DFT results

## orthorhombic CaCdGa3 in F222
HSE06 results
volume: 21.3 Å³/atom

## tetragonal ordered Mg0.5Cd0.25Zn0.25O in P-4m2, +1% uniaxial strain along [001], other dimensions held
r2SCAN results
remark: without LO-TO splitting
highest optical phonon frequency at Γ: 625 cm⁻¹

## IrAu3 in I4/mmm, on the lattice of IrPt3
PBEsol results
basal-plane ρe-ph at 300 K: 9.085 uOhm cm
phonon resistivity ρph parallel to c at T = 300 K: 11.38 uOhm cm
e-ph coupling constant: 0.226
mean free path le of conduction electrons at 300 K: 10.82 nm

## monoclinic Ti3W5 in C2
WC results
DOS near EF (about ±0.2 eV): 0.961 states/eV per atom

## orthorhombic MoPt5 in Cmmm, on the lattice of FePt5
PET-OMat-S (machine-learned potential) results
wavenumber of the lowest-lying optical phonon at the Brillouin zone centre (negative if imaginary): 97.36 cm⁻¹

## monoclinic Li4TiSnO6 in C2/m
r2SCAN results
volume: 9.8 Å³/atom

## tetragonal AgAlTe2 in I-42d, at 2 GPa
PET-MAD-S 1.6+D3(BJ) (machine-learned potential) results
volume: 29.0 Å³/atom
measured: AgAlTe2 (I-42d) at ambient pressure: volume = 29.31 Å³/atom (diffraction)

## tetragonal K2MoOBr5 in I4mm
r2SCAN results
volume: 30.6 Å³/atom